{"compound": "BaPbSn2O6", "space_group": "Pmm2", "system": "at 8 GPa", "method": "PBE+D3(BJ)", "V/N [Å³/atom]": 14}
{"compound": "ordered HgS0.5Te0.5", "space_group": "#115", "system": "-1% isotropic strain within the (001) plane", "method": "Stillinger-Weber (force field)", "V/N [Å³/atom]": 29}
{"compound": "Pb2CaMoO6", "space_group": "#225", "method": "GW (G0W0@PBE)", "remark": "doubtful: the step to a band edge, which was taken from another method's bands, may not hold here", "theoretical lowest direct band-gap energy E_dir [eV]": 1.916}
{"compound": "Fe3CoS2Se2", "space_group": "#6", "method": "PBEsol", "V/N [Å³/atom]": 13}
{"compound": "pyrochlore Lu2Zr2O7", "method": "MACE-MPA-0 (machine-learned potential)", "modulus of rigidity (Hill average) [GPa]": 87.05, "E_Hill [GPa]": 222.3, "second-order elastic constant C11 [GPa]": 314.9, "second-order elastic constant C12 [GPa]": 91.57, "second-order elastic constant C44 [GPa]": 73.64, "ν (Hill average)": 0.277}
{"compound": "ordered Ga0.75Al0.25N", "space_group": "#156", "system": "uniaxial strain ε = -0.75% along [0001]", "method": "GFN1-xTB (tight binding)", "V/N [Å³/atom]": 13}
{"compound": "ordered Ge0.2Si0.8", "space_group": "#8", "system": "+1% (100) biaxial strain, out-of-plane dimension fixed", "method": "PBE", "strain energy per atom [meV atom⁻¹]": 2.672, "average of the two in-plane principal stresses (tension taken as positive) [GPa]": 2.003}
{"compound": "ordered W0.25Mo0.75C", "space_group": "#25", "system": "+2.4% (001) biaxial strain, out-of-plane dimension fixed", "method": "r2SCAN", "electronic density of states near the Fermi level (within about 0.2 eV) [states/eV per atom]": 0.189, "strain energy per atom [meV atom⁻¹]": 33.39, "average of the two in-plane principal stresses (tension taken as positive) [GPa]": 20.28}
{"compound": "NaSr4Fe10As10", "space_group": "#87", "method": "PBE", "formation enthalpy [eV atom⁻¹]": -0.5}
{"compound": "BiTaTe4", "space_group": "#187", "system": "uniaxial strain ε = -2.25% along [11-20]", "method": "TPSS", "electronic density of states near the Fermi level (within about 0.2 eV) [states/eV per atom]": 0.847}
{"compound": "TiSnS4", "system": "atomically thin sheet, ε_biax = -2% in plane", "method": "PBEsol", "vacuum work function [eV]": 6.5}
{"compound": "ordered Hg0.2Cd0.4Zn0.4S", "space_group": "#160", "system": "+2% isotropic strain within the (0001) plane", "method": "PBEsol", "directionally averaged hole effective mass (harmonic mean) [m_e]": 0.249, "strain energy per atom [meV atom⁻¹]": 5.627, "average of the two in-plane principal stresses (tension taken as positive) [GPa]": 1.980}
{"compound": "VZrTiS6", "system": "atomically thin sheet", "method": "r2SCAN", "net magnetic moment μ [Bohr magnetons per atom]": 0.1}
{"compound": "antifluorite Mg2Sn", "space_group": "Fm-3m", "experimental value": "volume 25.73 Å³/atom (diffraction)", "method": "AM05", "V/N [Å³/atom]": 26}
{"compound": "ScSn2BiO6", "space_group": "#44", "method": "PBE", "theoretical lowest direct band-gap energy E_dir [eV]": 0.841}
{"compound": "BiVAs2Cl2", "space_group": "#187", "method": "PBEsol", "net magnetic moment μ [Bohr magnetons per atom]": 0.1}
{"compound": "CrNi4", "space_group": "#87", "system": "constrained to the NbNi4 lattice", "method": "PBEsol", "remark": "doubtful", "maximum spin magnetic moment on a single atom [Bohr magnetons]": 0.426}
{"compound": "SnSi2Ge3", "space_group": "#156", "system": "+1% isotropic strain within the (0001) plane", "method": "PBE", "V/N [Å³/atom]": 25}
{"compound": "InAl2P3", "space_group": "#156", "system": "uniaxial strain ε = +2% along [1-100]", "method": "PBE", "εs": 12}
{"compound": "ZrN", "space_group": "P63/mmc", "system": "on the lattice of TaN", "method": "LDA", "electronic density of states near the Fermi level (within about 0.2 eV) [states/eV per atom]": 0.452, "average electron speed at the Fermi level [10⁵ m/s]": 5.415}
{"compound": "ordered Ge0.2Sn0.8C", "space_group": "#160", "method": "LDA", "electronic density of states near the Fermi level (within about 0.2 eV) [states/eV per atom]": 0.157}
{"compound": "PbGe2C", "space_group": "#156", "system": "-3% (0001) biaxial strain, out-of-plane dimension fixed", "method": "rev-vdW-DF2", "average distance from each atom to its closest neighbor [Å]": 2.187, "distance from lead to the closest atom in its first coordination shell [Å]": 2.871, "d_max from Pb to its first coordination shell [Å]": 3.145}
{"compound": "Pb4SnS5", "space_group": "#166", "experimental value": "Pb0.8Sn0.2S (alloy, Pnma): band gap 1.22 eV (295 K, diffuse reflectance)", "method": "HSE06", "theoretical band-gap energy [eV]": 0.5}
{"compound": "ordered In0.5Al0.5Sb", "space_group": "#8", "system": "+0.5% isotropic strain within the (100) plane", "method": "r2SCAN", "theoretical band-gap energy [eV]": 0.0}